First-principles data

Task: estimate the r2SCAN meta-GGA result for chalcopyrite ZnSiP2 (I-42d) (+0.5% biaxial strain in the (001) plane).
Answer: unit cell dimension a 5.400 Å, lattice constant c 10.41 Å, calculated density 3.401 g cm⁻³, mean nearest-neighbour distance 2.284 Å, minimum first-shell coordination distance d$_{min}$ of Zn 2.367 Å and distance from zinc to the furthest atom in its first coordination sphere 2.367 Å
When unstrained ZnSiP2 (chalcopyrite, I-42d) is measured, a = 5.398 Å (X-ray diffraction) and the density is 3.35 g/cm³ (pycnometric).

Task: estimate the r2SCAN meta-GGA result for BaMg2As2O8 (R-3) (at 4.5 GPa).
Answer: unit cell dimension a 4.967 Å, lattice constant c 22.17 Å, calculated density 4.879 g cm⁻³, mean nearest-neighbour distance 1.828 Å, minimum first-shell coordination distance d$_{min}$ of Mg 2.032 Å and distance from magnesium to the furthest atom in its first coordination sphere 2.066 Å

Task: estimate the r2SCAN meta-GGA result for gamma-MoC (P$\bar{6}$m2, hexagonal).
Answer: unit cell dimension a 2.911 Å, lattice constant c 2.818 Å, calculated density 8.669 g cm⁻³, mean nearest-neighbour distance 2.193 Å, minimum first-shell coordination distance d$_{min}$ of C 2.193 Å and distance from carbon to the furthest atom in its first coordination sphere 2.193 Å
In the lab, MoC (P-6m2) shows a = 2.898, c = 2.809 Å (γ, hexagonal, possibly oxygen-stabilised) and a density of 8.65 g/cm³ (γ, hexagonal).

Task: estimate the r2SCAN meta-GGA result for Ge$_{2}$N$_{2}$O (Cmc2$_{1}$, orthorhombic).
Answer: unit cell dimension a 9.330 Å, length of lattice vector b 5.775 Å, lattice constant c 5.124 Å, calculated density 4.554 g cm⁻³, mean nearest-neighbour distance 1.784 Å and minimum first-shell coordination distance d$_{min}$ of N 1.822 Å
Experimentally, it has a = 9.312, b = 5.755, c = 5.105 Å (diffraction, on the paper's own axes).

Q: What does r2SCAN meta-GGA give for Ga$_{2}$Al$_{3}$N$_{5}$ (R3m, rhombohedral) (-3.6% biaxial strain in the (0001) plane)?
A: The unit cell dimension a is 3.015 Å, the lattice constant c is 38.85 Å, the calculated density is 4.730 g cm⁻³, the mean nearest-neighbour distance is 1.867 Å, the minimum first-shell coordination distance d$_{min}$ of N is 1.855 Å and the distance from nitrogen to the furthest atom in its first coordination sphere is 1.946 Å.

Q: What does r2SCAN meta-GGA give for NaGeCl$_{3}$ (R3c, rhombohedral)?
A: The unit cell dimension a is 7.184 Å, the lattice constant c is 20.03 Å, the calculated density is 2.248 g cm⁻³, the mean nearest-neighbour distance is 2.450 Å and the mean interatomic distance between germanium and its 3 nearest neighbouring atoms is 2.374 Å.

Q: What does DFT (PBEsol) give for CuAu-ordered CuInS$_{2}$ (P$\bar{4}$m2, tetragonal)?
A: The unit cell dimension a is 3.903 Å, the lattice constant c is 5.452 Å, the calculated density is 4.848 g cm⁻³, the mean nearest-neighbour distance is 2.334 Å and the mean interatomic distance between indium and its 4 nearest neighbouring atoms is 2.485 Å.
Experiment gives it a = 3.932, c = 5.498 Å (single crystal, single-crystal X-ray diffraction). Experiment gives CuInS2 (roquesite, chalcopyrite type, I-42d) a density of 4.74 g/cm³ (from X-ray cell).

Task: estimate the HSE06 hybrid DFT result for NiCN2 (R-3m).
Answer: unit cell dimension a 3.172 Å, lattice constant c 13.84 Å, calculated density 4.076 g cm⁻³, mean nearest-neighbour distance 1.448 Å, minimum first-shell coordination distance d$_{min}$ of Ni 2.130 Å and distance from nickel to the furthest atom in its first coordination sphere 2.130 Å